PbCdI4 in P3m1, +2.4% biaxial strain in the (0001) plane by PET-OMAD-S+D3(BJ) (machine-learned potential) (remark: without LO-TO splitting) → highest Γ-point phonon frequency 133 1/cm
CsCl-type LiHg in Pm-3m, +0.75% uniaxial strain along [110] by PET-OMat-S (machine-learned potential) (remark: without LO-TO splitting) → highest Γ-point phonon frequency 246 1/cm
Cs4HfGeCl12 in R-3m by PBE (remark: without LO-TO splitting) → highest Γ-point phonon frequency 315 1/cm
SiSn in F-43m, +2% uniaxial strain along [111] by PBE (remark: without LO-TO splitting) → highest Γ-point phonon frequency 332 1/cm
Pd2GeSi in P21/m by MACE-MPA-0 (machine-learned potential) (remark: without LO-TO splitting) → highest Γ-point phonon frequency 300 1/cm
Al6PAs2Sb3 in P3m1 by LDA (remark: without LO-TO splitting) → highest Γ-point phonon frequency 426 1/cm
Al3GaO6 in R3 by PBEsol (remark: without LO-TO splitting) → highest Γ-point phonon frequency 718 1/cm
chromium(II) fluoride in P2_1/c by CHGNet 0.3.0+D3(BJ) (machine-learned potential) (remark: without LO-TO splitting) → highest Γ-point phonon frequency 376 1/cm
Mg5Co9Sb7 in P-6 by PET-OMat-S (machine-learned potential) (remark: without LO-TO splitting) → highest Γ-point phonon frequency 275 1/cm
Cd2STe in P3m1, +2% biaxial strain in the (0001) plane by LDA (remark: without LO-TO splitting) → highest Γ-point phonon frequency 261 1/cm
YNi2Si2 in I4/mmm, on the lattice of YPd2Si2 by PBEsol (remark: without LO-TO splitting) → highest Γ-point phonon frequency 302 1/cm
mercury sulfide in P6_3mc by LDA (remark: without LO-TO splitting) → highest Γ-point phonon frequency 294 1/cm [experiment: HgS (P3121): highest zone-centre phonon = 342 cm⁻¹ (Raman and infrared spectroscopy)]
AgAlTe2 in I-42d, -1.5% uniaxial strain along [100] by LDA (remark: without LO-TO splitting) → highest Γ-point phonon frequency 320 1/cm
Al2TeSe in R3m by CHGNet 0.3.0+D3(BJ) (machine-learned potential) (remark: without LO-TO splitting) → highest Γ-point phonon frequency 402 1/cm
Ti3Ta2Pt4Cu in P4mm by MACE-MPA-0 (machine-learned potential) (remark: without LO-TO splitting) → highest Γ-point phonon frequency 267 1/cm
SrLa in R-3m by PET-MAD-S 1.6 (machine-learned potential) (remark: without LO-TO splitting) → highest Γ-point phonon frequency 105 1/cm
Ga3Te2S in P-3m1 by SevenNet-l3i5 (machine-learned potential) (remark: without LO-TO splitting) → highest Γ-point phonon frequency 138 1/cm
CoPd3Si8 in Cmmm by PET-OMat-S (machine-learned potential) (remark: without LO-TO splitting) → highest Γ-point phonon frequency 343 1/cm
MgYAuPb in F-43m by PBE (remark: doubtful: the k-mesh, or the interpolation on it, may be too coarse; without LO-TO splitting) → highest Γ-point phonon frequency 161 1/cm
Al4As3P in P3m1 by PBEsol (remark: without LO-TO splitting) → highest Γ-point phonon frequency 428 1/cm
LiNbO3-type magnesium metasilicate by MACE-MPA-0 (machine-learned potential) (remark: without LO-TO splitting) → highest Γ-point phonon frequency 823 1/cm [experiment: MgSiO3 (R-3): highest zone-centre phonon = 802 cm⁻¹ (powder, 293 K, Raman spectroscopy)]
zinc silicon nitride in P3m1, -0.8% uniaxial strain along [1-100] by PET-OMAD-S (machine-learned potential) (remark: without LO-TO splitting) → highest Γ-point phonon frequency 1004 1/cm
PtInAl in F-43m by LDA (remark: without LO-TO splitting) → highest Γ-point phonon frequency 231 1/cm
CdTiAs2 in R3m by PET-OMAD-S (machine-learned potential) (remark: without LO-TO splitting) → highest Γ-point phonon frequency 303 1/cm